Q: What does rev-vdW-DF2 give for PtCo3Ge2 in P4mm?
A: The net magnetization is 0.43 μB/atom.

Task: estimate the hybrid DFT (HSE06) result for Cd4SnSe5 in I4/mmm (+2% uniaxial strain along [110]).
Answer: DOS near EF (about ±0.2 eV) 0.097 states/eV per atom, E_strained − E_unstrained 2.654 meV/atom and uniaxial stress (tension positive) 1.753 GPa

Task: estimate the PET-OMAD-S (machine-learned potential) result for Ba2CuZnSn2 in P-6m2, #187.
Answer: min. optical phonon freq. at Γ (imag. as negative) 51.71 cm⁻¹

Task: estimate the DFT (PBEsol) result for Sr2Rh in Fm-3m, #225.
Answer: min. optical phonon freq. at Γ (imag. as negative) 102.8 cm⁻¹

Q: What does DFT (r2SCAN) give for RbSnInBr4Cl2 in C2, #5?
A: The shortest bond length from Rb to its first coordination sphere is 3.277 Å and the maximum first-shell bond length around rubidium is 3.503 Å.

Task: estimate the DFT (PBEsol) result for Ta4Cr3 in P6/mmm, #191 (ε_[0001] = +2.4%, uniaxial).
Answer: cell volume per atom 15.3 Å³/atom

Q: What does DFT (PBEsol) give for AgMg2GaTe4 in I-42m, #121?
A: The directional harmonic mean hole mass ⟨1/mh*⟩⁻¹ is 0.293 m_0, the VRH shear modulus G is 13.75 GPa, the Hill-averaged Young's modulus is 37.15 GPa, the C11 is 53.29 GPa and the C12 is 36.43 GPa.

Q: What does r²SCAN+D3(BJ) give for ZrSSe in P3m1, #156 (under 1.5 GPa pressure)?
A: The theoretical E_gap is 0.75 eV.
In the lab, ZrSSe (alloy, P-3m1) at ambient pressure shows a band gap of 1.32 eV (optical absorption).

Q: What does hybrid DFT (HSE06) give for Sr3In2O5Se in P4/mmm, #123?
A: The cell volume per atom is 17.4 Å³/atom.

Q: What does DFT (PBEsol) give for Pb2CdSeS2 in C2/c, #15 (remark: doubtful: it relaxed to a cell whose proportions differ from the given one's by over 8%)?
A: The directional harmonic mean hole mass ⟨1/mh*⟩⁻¹ is 0.208 m_0, the VRH shear modulus G is 26.37 GPa, the Hill-averaged Young's modulus is 69.20 GPa, the highest phonon frequency at q = 0 for the cell used in the calculation is 232.0 cm⁻¹, the energy relative to the composition-weighted average of Pb2CdS3 and Pb2CdSe3 in their Immm forms is 3.566 meV/atom and the Poisson's ratio (Voigt–Reuss–Hill average) is 0.312.

Q: What does DFT (PBEsol) give for LiAgZnBr4 in I-4, #82?
A: The cell volume per atom is 27.3 Å³/atom.

Task: estimate the DFT (PBEsol) result for Sc2HgIn in Fm-3m.
Answer: cell volume per atom 21.3 Å³/atom

Q: What does DFT (PBEsol) give for ordered HgS0.75Te0.25 in R3m, #160 (lattice parameters set to Cd4S3Te values) (remark: without LO-TO splitting)?
A: The highest-frequency Γ mode without LO–TO splitting is 282 cm⁻¹.

Q: What does DFT (LDA) give for CuNbF6 in Fm-3m?
A: The bulk modulus B is 68 GPa.

Task: estimate the hybrid DFT (HSE06) result for Ca2TiPtO6 in I4/m, #87.
Answer: theoretical E_gap 2.58 eV

Q: What does vdW-DF3-opt2 give for HfIrAu2 in P4/mmm?
A: The DOS near EF (about ±0.2 eV) is 0.727 states/eV per atom and the mean Fermi velocity ⟨vF⟩ is 3.263 10⁵ m/s.

Task: estimate the rVV10 result for Hf2TiSe5S in Cm, #8.
Answer: highest phonon frequency at q = 0 for the cell used in the calculation 297.1 cm⁻¹

Task: estimate the SOGGA result for Y3AgZn2 in P-3m1, #164.
Answer: formation energy per atom -0.33 eV per atom

Q: What does DFT (PBEsol) give for LaRuGa5 in P4/mmm, #123?
A: The bulk modulus B is 92 GPa.

Task: estimate the hybrid DFT (HSE06) result for ordered AlP0.5As0.5 in Pmn21, #31.
Answer: theoretical minimum direct energy gap 2.097 eV

Task: estimate the DFT (r2SCAN) result for Cu2HgTiSSe3 in Cm, #8 (remark: without LO-TO splitting).
Answer: highest-frequency Γ mode without LO–TO splitting 392 cm⁻¹

Q: What does hybrid DFT (HSE06) give for Nb2W3 in R-3m?
A: The formation energy per atom is -0.07 eV per atom.

Task: estimate the DFT (r2SCAN) result for PbTi2SnO6 in Amm2 (+3.6% biaxial strain in the (001) plane, other dimensions held).
Answer: total (electronic + ionic) dielectric constant 38.8

Task: estimate the DFT (r2SCAN) result for RuAl2 in I4/mmm (+1.5% uniaxial strain along [001]).
Answer: E_strained − E_unstrained 2.086 meV/atom and uniaxial stress (tension positive) 3.204 GPa